With r2SCAN+U, we obtain for Ag<sub>3</sub>LiMn<sub>2</sub>O<sub>6</sub> in C2/m, monoclinic a largest sphere-integrated spin magnetic moment of 2.69 μB.
Calculations on HfMn2SiC in Cmcm with r²SCAN yield a largest sphere-integrated spin magnetic moment of 1.72 μB and an energy by which the best altermagnetic configuration is favored over the best non-altermagnetic one of -37 meV per magnetic atom.
With r2SCAN+U, we obtain for AgCaFeLaO<sub>6</sub> in P1, triclinic a largest sphere-integrated spin magnetic moment of 3.30 μB.
Calculations on CoNaNp<sub>2</sub>S<sub>4</sub> in Cmcm, orthorhombic with r²SCAN yield a largest sphere-integrated spin magnetic moment of 3.59 μB.
With r2SCAN+rVV10, we obtain for Ir<sub>2</sub>NiSe<sub>5</sub> in Cmcm, orthorhombic a largest sphere-integrated spin magnetic moment of 0.62 μB.
Calculations on Co<sub>3</sub>Ga<sub>8</sub>Sc<sub>3</sub> in Immm, orthorhombic with r²SCAN yield a largest sphere-integrated spin magnetic moment of 1.73 μB.
With r²SCAN, we obtain for CrSb<sub>2</sub>Ti<sub>8</sub> in Immm, orthorhombic a largest sphere-integrated spin magnetic moment of 0.83 μB.
Experimentally, Co4Nb2O9 (P-3c1) has an ordered moment of 3 μB (for Co, approximate, neutron diffraction). Calculations on Co<sub>4</sub>Nb<sub>2</sub>O<sub>9</sub> in P-3c1, trigonal with r2SCAN+U yield a largest sphere-integrated spin magnetic moment of 2.59 μB and an energy by which the best altermagnetic configuration is favored over the best non-altermagnetic one of -1.0 meV per magnetic atom.
Calculations on CoFeTa4O12 in Cmmm with r2SCAN+U yield a largest sphere-integrated spin magnetic moment of 3.48 μB.
Calculations on FeMg<sub>3</sub>Pt<sub>4</sub> in P4/mmm, tetragonal with r²SCAN yield a largest sphere-integrated spin magnetic moment of 3.43 μB.
Calculations on Cl<sub>2</sub>F<sub>2</sub>NiTl<sub>2</sub> in C2/m, monoclinic with r2SCAN+U+rVV10 yield a largest sphere-integrated spin magnetic moment of 1.67 μB.
Calculations on Ag<sub>2</sub>F<sub>8</sub>FeSr in P2/m, monoclinic with r2SCAN+U yield a largest sphere-integrated spin magnetic moment of 4.08 μB.
Calculations on Fe<sub>2</sub>Pt<sub>9</sub>Zn in P4/mmm, tetragonal with r²SCAN yield a largest sphere-integrated spin magnetic moment of 3.59 μB.
Calculations on AlCuF<sub>6</sub>Ni in P-31c, trigonal with r2SCAN+U yield a largest sphere-integrated spin magnetic moment of 1.73 μB.
With r2SCAN+rVV10, we obtain for I<sub>6</sub>NbSn in C2/m, monoclinic a largest sphere-integrated spin magnetic moment of 0.84 μB.
Calculations on CoCuInZr in F-43m, cubic with r²SCAN yield a largest sphere-integrated spin magnetic moment of 1.61 μB.
With r²SCAN, we obtain for Y3ScMg in C2/m a largest sphere-integrated spin magnetic moment of 0.38 μB.
Calculations on CCoMgRh<sub>2</sub> in P4/mmm, tetragonal with r²SCAN yield a largest sphere-integrated spin magnetic moment of 1.34 μB.
With r2SCAN+rVV10, we obtain for HgI<sub>6</sub>InZr in P312, trigonal a largest sphere-integrated spin magnetic moment of 0.24 μB.
Calculations on Ba<sub>2</sub>NpS<sub>2</sub>Se<sub>2</sub> in I4/mmm, tetragonal with r2SCAN+rVV10 yield a largest sphere-integrated spin magnetic moment of 2.84 μB.
Calculations on GeNi<sub>2</sub>Se<sub>3</sub> in Imm2, orthorhombic with r²SCAN yield a largest sphere-integrated spin magnetic moment of 0.39 μB.
Experiment gives BaMn2O3 (Immm) an ordered moment of 4.7 μB (for Mn, roughly, at 3 K, by neutron diffraction, on a powder). With r2SCAN+U, we obtain for BaMn<sub>2</sub>O<sub>3</sub> in Immm, orthorhombic a largest sphere-integrated spin magnetic moment of 4.03 μB.
With r2SCAN+rVV10, we obtain for KMnPuSe<sub>3</sub> in Cmcm, orthorhombic a largest sphere-integrated spin magnetic moment of 4.82 μB and an energy by which the best altermagnetic configuration is favored over the best non-altermagnetic one of -13 meV per magnetic atom.
Calculations on Ga<sub>2</sub>O<sub>9</sub>V<sub>4</sub> in C2/c, monoclinic with r2SCAN+U yield a largest sphere-integrated spin magnetic moment of 1.51 μB and an energy by which the best altermagnetic configuration is favored over the best non-altermagnetic one of -5.1 meV per magnetic atom.